{"compound": "InGa3Sb4", "space_group": "#215", "method": "r2SCAN+rVV10", "energy of formation [eV/atom]": -0.19}
{"compound": "hexagonal Bi2Ge2Te5", "lab value": "formation enthalpy -210 kJ/mol (powder, 298 K, EMF of concentration cells)", "method": "r2SCAN+rVV10", "energy of formation [eV/atom]": -0.15}
{"compound": "NaAu4Ga2", "space_group": "P21/c", "method": "r2SCAN+rVV10", "energy of formation [eV/atom]": -0.28}
{"compound": "In2ZrS4", "space_group": "#74", "method": "r2SCAN meta-GGA", "energy of formation [eV/atom]": -1.03}
{"compound": "Cs(OF2)(PF6)", "space_group": "#11", "method": "r2SCAN+rVV10", "energy of formation [eV/atom]": -2.24}
{"compound": "Cs3MoO4", "space_group": "#2", "method": "r2SCAN+U", "energy of formation [eV/atom]": -1.94}
{"compound": "MgSn2O5", "space_group": "#36", "method": "HSE06 hybrid DFT", "energy of formation [eV/atom]": -1.92}
{"compound": "MgTi4B4N3", "space_group": "P-3m1", "method": "r2SCAN meta-GGA", "energy of formation [eV/atom]": -1.33}
{"compound": "Ba3InTa4O12", "space_group": "#229", "method": "r2SCAN meta-GGA", "energy of formation [eV/atom]": -2.96}
{"compound": "NdWN3", "space_group": "#33", "method": "r2SCAN meta-GGA", "energy of formation [eV/atom]": -1.16}
{"compound": "MgInAlS4", "space_group": "#74", "method": "r2SCAN+rVV10", "energy of formation [eV/atom]": -1.21}
{"compound": "AlSBr", "space_group": "Pna21", "method": "HSE06+D3", "energy of formation [eV/atom]": -1.08}
{"compound": "dicalcium iron hexahydride", "space_group": "#225", "method": "r2SCAN meta-GGA", "energy of formation [eV/atom]": -0.61}
{"compound": "AgScSe2", "space_group": "#160", "method": "r2SCAN meta-GGA", "energy of formation [eV/atom]": -1.27}
{"compound": "MgHfF6", "space_group": "#225", "method": "r2SCAN meta-GGA", "energy of formation [eV/atom]": -4.00}
{"compound": "IrV3O9", "space_group": "#15", "method": "r2SCAN+U", "energy of formation [eV/atom]": -2.03}
{"compound": "Rh2GeO5", "space_group": "P-1", "method": "HSE06 hybrid DFT", "energy of formation [eV/atom]": -1.15}
{"compound": "Te2O5", "space_group": "Pna21", "method": "HSE06 hybrid DFT", "energy of formation [eV/atom]": -0.87}
{"compound": "MgSn4Te5", "space_group": "#87", "method": "r2SCAN+rVV10", "energy of formation [eV/atom]": -0.41}
{"compound": "BiNiO3", "space_group": "P21/c", "method": "r2SCAN meta-GGA", "energy of formation [eV/atom]": -1.09}
{"compound": "LuIrPt2Si", "space_group": "#99", "method": "DFT (PBEsol)", "energy of formation [eV/atom]": -0.89}
{"compound": "NiPd3Si4", "space_group": "#11", "method": "r2SCAN meta-GGA", "energy of formation [eV/atom]": -0.48}
{"compound": "In2GaAsS3", "space_group": "P3m1", "method": "HSE06+D3", "energy of formation [eV/atom]": -0.61}
{"compound": "NaBaTiTaO6", "space_group": "R3m", "method": "r2SCAN+rVV10", "energy of formation [eV/atom]": -3.18}
{"compound": "Ni2Be3Si", "space_group": "#164", "method": "r2SCAN meta-GGA", "energy of formation [eV/atom]": -0.34}
{"compound": "K3CuO2", "space_group": "#92", "method": "r2SCAN+U", "energy of formation [eV/atom]": -1.24}
{"compound": "MgZnSeS", "space_group": "#156", "method": "HSE06 hybrid DFT", "energy of formation [eV/atom]": -1.21}
{"compound": "LiFe2GaRh2O8", "space_group": "#19", "method": "r2SCAN+U", "energy of formation [eV/atom]": -1.61}
{"compound": "CaMg3Al2Te7", "space_group": "P1", "method": "r2SCAN meta-GGA", "energy of formation [eV/atom]": -0.94}
{"compound": "Ti3O2N2", "space_group": "#47", "method": "r2SCAN meta-GGA", "energy of formation [eV/atom]": -2.44}
{"compound": "CuGaCl4", "space_group": "P-42c", "method": "r2SCAN+D4", "energy of formation [eV/atom]": -1.14}
{"compound": "CsRbCdSnTe4", "space_group": "#112", "method": "r2SCAN+rVV10", "energy of formation [eV/atom]": -0.81}